DFT results

* ZrSiC2 (No. 186): HSE calculated bandgap 1.3 eV
* NaKNiF4 (No. 107), ε_biax = -1.2% in the (001) plane: LDA+U net magnetization 0.3 μ_B/atom
* BN (P-6m2), +1% biaxial strain in the (0001) plane: GW (G₀W₀@PBEsol) calculated bandgap 5.9 eV [expt.: unstrained BN (P-6m2): optical gap 6.04 eV (deep-UV cryogenic micro-photoluminescence of the exciton)]
* Cd2ZnTe3 (No. 44), ε_biax = -3% in the (010) plane: GGA-PBEsol atomic volume 31 Å^3/atom
* ordered Sr0.5Ca0.5O (No. 166), at 4 GPa: PET-MAD-S 1.6 (machine-learned potential) compression modulus 108 GPa
* MoSeTe (No. 160): GW (G₀W₀@PBEsol) calculated bandgap 0.9 eV
* YInO3 (No. 161): GGA-PBEsol hole conductivity effective mass (directional harmonic mean) 2.011 m_0, GH 57.04 GPa, polycrystalline Young's modulus (Hill) 151.8 GPa, C11 259.1 GPa, C12 144.9 GPa
* Ga2Al2AsP3 (No. 42), uniaxially strained by -1% along [010]: PBE+D4 electron band mass 0.34 m_0